Crystal	Space group	Functional	Result	measured
Ba3GeO	No. 62	hybrid DFT (HSE06)	computed Eg^dir 0.60 eV; computed Eg (with SOC) 0.59 eV	optical gap 0.58 eV (at an unstated temperature, by diffuse reflectance, on a polycrystal)
calcite-type InBO3	R-3c	r2SCANh	computed Eg^dir 5.06 eV; computed Eg (with SOC) 4.57 eV; mass density 5.54 g/cm³; energy relative to competing phases -96 meV per atom	band gap 5.4 eV (powder)
In2MgCu2S5	No. 20	hybrid DFT (HSE06)	computed Eg^dir 1.66 eV; mass density 4.13 g/cm³; energy relative to competing phases 8 meV per atom	-
As2S2O9	No. 14	hybrid DFT (HSE06)	computed Eg^dir 6.03 eV	-